Calculations on NbMo2C2 (R-3m) with r²SCAN yield a volume of 12.0 Å³/atom.
With r²SCAN+U, we obtain for RaMoO₄ (P2₁/c) a volume of 16.0 Å³/atom.
With r²SCAN, we obtain for CaFeB₄ (Pbam) a volume of 9.4 Å³/atom.
Calculations on NaPbSnSbO₆ (R3) with r²SCAN+rVV10 yield a volume of 12.5 Å³/atom.
With r²SCAN, we obtain for AuSn₃ (Im3̄) a volume of 27.9 Å³/atom.
With r²SCAN, we obtain for Sc₂Mg₁₂N₃ (R3̄m) a volume of 18.7 Å³/atom.
With r²SCAN+rVV10, we obtain for TlGa₅Te₈ (I4̄m2) a volume of 32.0 Å³/atom.
Measurements on La3SbO3 (C2/m) find a volume of 22.02 Å³/atom (293 K, diffraction). With r²SCAN, we obtain for La₃SbO₃ (C2/c) a volume of 24.4 Å³/atom.
Calculations on CsVN₂ (Immm) with r²SCAN yield a volume of 22.9 Å³/atom.
Calculations on InTaO3 (R-3) with r²SCANh yield a volume of 17.7 Å³/atom.
Calculations on CrN₂H₂ (P6₃/mmc) with r²SCAN+rVV10 yield a volume of 7.1 Å³/atom.
With r²SCAN, we obtain for Mg₂Ga₄Sn (I4/mmm) a volume of 20.1 Å³/atom.